formula  symmetry  functional  result  observed
Hf₃BN(1 0 -2)  No. 11  DFT (r2SCAN)  γ_surf 2.22 J/m²  -
2H-BaMnO3  P63/mmc  DFT (r2SCAN)  maximum on-site magnetic moment 2.39 μB; magnetisation μ0M 0.00 T; energy gain of the FM state over the most stable alternative spin configuration -160 meV per magnetic atom  ordered moment = 1.31 μB (for Mn, 1.7 K, neutron powder diffraction)